When Nb3O10Ta in Pm is calculated with SevenNet-0+D3(BJ) (machine-learned potential) (remark: doubtful: it relaxed to a cell whose proportions differ from the given one's by over 8%), the formation energy referenced to the Pbam phases of Ta2O5 and Nb2O5 is 0.787 meV atom⁻¹.
We ran PET-OMAD-S+D3(BJ) (machine-learned potential) on HfO4Si in F-43m and found that its average volume per atom is 22.8 Å³/atom. In experiments on HfO4Si (I41/amd), the volume is 10.73 Å³/atom (diffraction).
We ran EAM (force field) on Al2CuNiPt in P3m1 and found that its Hill-averaged shear modulus GH is 35.44 GPa, its Young's modulus (Voigt–Reuss–Hill average) is 95.89 GPa, its elastic stiffness constant C11 is 160.6 GPa, its elastic stiffness constant C12 is 101.1 GPa, its elastic stiffness constant C13 is 77.12 GPa and its elastic stiffness constant C33 is 151.4 GPa.
We ran DFT (PBEsol) on the (11-20) surface of CoCu in R-3m (d_slab = 7.4 Å) and found that its surface energy per unit area is 2.35 J/m2.
We ran DFT (PBE) on the (11-20) surface of SnCdTe2 in R-3m (6.5 Å film) and found that its average DOS within approximately ±0.2 eV of the Fermi level is 0.330 states/eV per atom.
We ran HSE06@PBE on the (11-20) surface of LiNbO3-type MgO3Si (d_slab = 9.8 Å) and found that its theoretical minimum direct band gap is 5.248 eV. In experiments on bulk MgO3Si (enstatite, Pbca), the band gap is 8.8 eV (300 K, normal-incidence specular reflectance).
When CuPt-type AlInP2 is calculated with PET-OMat-S (machine-learned potential), the average volume per atom is 23.5 Å³/atom.
When Sc2InGaSi4O14 in C2 is calculated with SevenNet-l3i5 (machine-learned potential), the bulk modulus is 153 GPa.
When Al2NiRu in P4/mmm is calculated with DFT (PBEsol), the frequency of the lowest Γ-point optical mode (negative values denote imaginary frequencies) is 167.0 cm^-1.
When the (11-20) surface of Cs2O in R-3m (6.4 Å film) is calculated with DFT (PBE), the ionization potential (IP) is 2.26 eV.
When a 2D form of rhombohedral graphite (C) in R-3m (5L) is calculated with rev-vdW-DF2, the theoretical band gap is 0.00 eV. Experimentally, C (graphene) has a band gap of 0.5 eV (monolayer, film, epitaxial layer periodically bonded to SiC substrate, grown at 1360 C; not free-standing graphene, angle-resolved photoemission).
We ran MACE-MPA-0 (machine-learned potential) on C3CaCd2N6 in C2/m and found that its average volume per atom is 14.2 Å³/atom.
When a neutral vacant Ge site in C3GeSi3Sn in Cm (32-site supercell, all Δμ = 0 relative to the elemental phases) is calculated with r2SCAN meta-GGA, the defect formation energy is 1.86 eV.
We ran WC on a 2D form of MoSe4W and found that its ionization potential (IP) is 5.38 eV.
We ran HSE06 hybrid DFT on the (001) surface of bronze-phase O2Ti (d_slab = 12.4 Å) and found that its theoretical band gap is 4.22 eV. When O2Ti (O2Ti (B), C2/m) is measured, the band gap is 3.0 eV (n-type).
We ran DFT (PBE) on Mg4Te3Se in P-43m and found that its volumetric mass density is 3.580 g cm⁻³, its mean nearest-neighbour distance is 2.701 angstrom, its cell parameter a is 6.377 angstrom, its mean Te–neighbor distance (4 nearest neighbors) is 2.804 angstrom and its mean Se–neighbor distance (4 nearest neighbors) is 2.640 angstrom.
We ran PBE+D3(BJ) on Zn4SiGe3N8 in P1 and found that its CBM effective mass is 0.21 m0.
We ran DFT (PBE) on CuW in P4/mmm and found that its cell parameter a is 2.646 angstrom and its unit-cell edge length c is 4.029 angstrom.
When BiSb3Te6 in Cm is calculated with DFT-LDA, the average DOS within approximately ±0.4 eV of the Fermi level is 0.172 states/eV per atom.
We ran RPBE on the (110) surface of NbTa in Pm-3m (d_slab = 13.9 Å) (remark: doubtful: it includes the strain energy of another functional's geometry) and found that its surface energy per unit area is 2.06 J/m2.
When HgTe2Zn in R3m is calculated with PET-OMat-S+D3(BJ) (machine-learned potential), the formation energy from the elements is -0.21 eV per atom.
When Mn3Pt in P6_3/mmc is calculated with r2SCAN meta-GGA, the average volume per atom is 11.6 Å³/atom. Experimentally, Mn3Pt (Pm-3m) has a volume of 14.08 Å³/atom (diffraction).
We ran RPBE on the (001) surface of O4TiZr in P2_1 (d_slab = 10.3 Å) and found that its CBM depth below vacuum is 1.28 eV.
When the (0001) surface of GeSi in R-3m (hydrogen-terminated film, 12.9 Å thick) is calculated with PBE0@PBE, the CBM depth below vacuum is 3.03 eV.